DFT results

| Compound | Space group | Case | Method | Remark | Result | experimental value |
|---|---|---|---|---|---|---|
| WMoTe4 | P-6m2 | +3% biaxial strain in the (0001) plane | WC | - | CBM effective mass 0.73 m_e | - |
| Ta2O5 | Cmmm, orthorhombic | -0.5% biaxial strain in the (010) plane | HSE06@PBE | - | calculated minimum direct band gap 4.667 eV | unstrained Ta2O5 (Amm2): band gap 4.0 eV (powder, diffuse reflectance) |
| hexagonal ZnIn2S4 | P6_3mc, hexagonal | -3% uniaxial strain along [1-100] | PBE+D3(BJ) | without LO-TO splitting | highest-frequency Γ mode without LO–TO splitting 372 1/cm | - |
| MnTe | Fm-3m, cubic | +0.5% biaxial strain in the (111) plane | PBE | not the ground state | calculated bandgap energy 0.00 eV | unstrained MnTe (NiAs type, P63/mmc): band gap 1.3 eV (bulk crystal) |
| YGe2SbSe5 | P3m1 | - | LDA | doubtful: it includes the strain energy of another functional's geometry | enthalpy of formation -0.67 eV per atom | - |
| L12 FePt3 | Pm-3m | - | r2SCAN | not the ground state | wavenumber of the lowest-lying optical phonon at the Brillouin zone centre (negative if imaginary) 106.2 1/cm | - |
| Sn2GeSi | P-4m2 | at 4.5 GPa | HSE06 | - | calculated minimum direct band gap 0.950 eV | - |
| ordered Rb0.5Li0.5BiO3 | R3, rhombohedral | - | HSE06@PBE | - | calculated minimum direct band gap 0.583 eV | - |
| Zn3S2Se | Cm | - | PBE | - | direction-averaged hole mass mh (harmonic mean) 0.392 m_e | - |
| θ-Al2O3 | C2/m | +0.8% uniaxial strain along [010] | GLLB-SC | - | calculated bandgap energy 8.21 eV | unstrained Al2O3 (θ, C2/m): band gap 7.4 eV |
| V2STe2 | P-6m2, hexagonal | - | PET-OMat-S (machine-learned potential) | - | wavenumber of the lowest-lying optical phonon at the Brillouin zone centre (negative if imaginary) 79.04 1/cm | - |
| RuCoSi2 | P21 | - | PBEsol | - | mean density of states in a window of roughly ±0.2 eV centred on EF 0.567 states/eV per atom; electron spin polarization in an energy window around EF -13.13 %; maximum spin magnetic moment on a single atom 0.591 μB | - |
| ordered AlTe0.5Se0.25S0.25 | P3m1, trigonal | - | MACE-MPA-0+D3(BJ) (machine-learned potential) | - | volume 26.4 A^3/atom | - |
| ordered In0.5Ga0.5S0.5Se0.5 | Cm, monoclinic | - | r²SCAN+D3(BJ) | - | CBM effective mass 0.24 m_e | - |
| ordered Mg0.5Zn0.5O | P-4m2, tetragonal | - | PBEsol | without LO-TO splitting | highest-frequency Γ mode without LO–TO splitting 537 1/cm | - |
| HfVCN | P3m1 | - | PBEsol | - | mass per unit volume 10.48 g cm⁻³; mean nearest-neighbour (NN) spacing 2.127 Å; unit-cell parameter a 3.004 Å; unit-cell edge length c 5.180 Å; mean distance between the vanadium site and the 6 closest atoms 2.100 Å | - |
| GeAl | Cmmm | - | PBEsol | - | mean density of states in a window of roughly ±0.2 eV centred on EF 0.438 states/eV per atom; ⟨vF⟩ 13.79 10⁵ m/s | - |
| ordered InTe0.5Se0.5 | R3m, rhombohedral | - | PET-OMAD-S+D3(BJ) (machine-learned potential) | - | bulk elastic modulus 34 GPa | - |
| Pb2SnTiO6 | P4mm, tetragonal | - | PBE | doubtful: the cell is unstable against strain in DFT | elastic stiffness c44 22.87 GPa; isotropic Poisson ratio (VRH) 0.324; longitudinal wave velocity of the polycrystalline aggregate 4.178 km/s; vt (polycrystal) 2.131 km/s; Debye temperature (elastic) 296.1 K | - |
| Ga2Al2PN3 | Amm2, orthorhombic | Amm2 order | PBE | - | volume 13.4 A^3/atom | - |
| CaCd2P2 | P-3m1, trigonal | - | PBEsol | - | unit-cell parameter a 4.246 Å; unit-cell edge length c 6.928 Å; mass per unit volume 5.018 g cm⁻³; mean nearest-neighbour (NN) spacing 2.668 Å | a = 4.277, c = 7.031 Å (diffraction), density 4.87 g/cm³ (CaAl2Si2 type, X-ray density, X-ray diffraction) |
| Mo | Im-3m, cubic | at 5 GPa | PBEsol | - | calculated bandgap energy 0.00 eV | Mo (Im-3m) at ambient pressure: band gap 0 eV (a metal, no gap) |
| Sb2Os2O7 | Fd-3m | - | SevenNet-0 (machine-learned potential) | - | bulk elastic modulus 215 GPa | - |
| ordered In0.75Ga0.25N | P-43m, cubic | +1.5% biaxial strain in the (001) plane | LAK | - | volume 15.2 A^3/atom | - |
| Ba3NiRuO6 | C2/c, monoclinic | - | PBE+U | - | maximum spin magnetic moment on a single atom 1.750 μB | - |
| HfWN2 | P-6m2, hexagonal | - | PBE | - | wavenumber of the lowest-lying optical phonon at the Brillouin zone centre (negative if imaginary) 122.3 1/cm | - |
| Al2PCl2Br | P2/m | - | PBE+D3(BJ) | - | unit-cell parameter a 6.674 Å; b 3.746 Å; unit-cell edge length c 12.85 Å; mass per unit volume 2.477 g cm⁻³; mean nearest-neighbour (NN) spacing 2.263 Å; β (conventional cell) 100.3 deg | - |
| GaB2PAs2 | P3m1, trigonal | - | PBEsol | - | volume 15.6 A^3/atom | - |
| GeZn5O6 | P3m1, trigonal | - | HSE06@PBE | - | calculated minimum direct band gap 2.329 eV | - |
| Hf3TiSe8 | C2/m | - | r²SCAN+D3(BJ) | - | volume 24.3 A^3/atom | - |
| Ga2NAs | P-4m2 | - | PBE | - | volume 17.0 A^3/atom | - |
| Na2BaNBr | P4/mmm, tetragonal | - | PBEsol | - | volume 24.7 A^3/atom | - |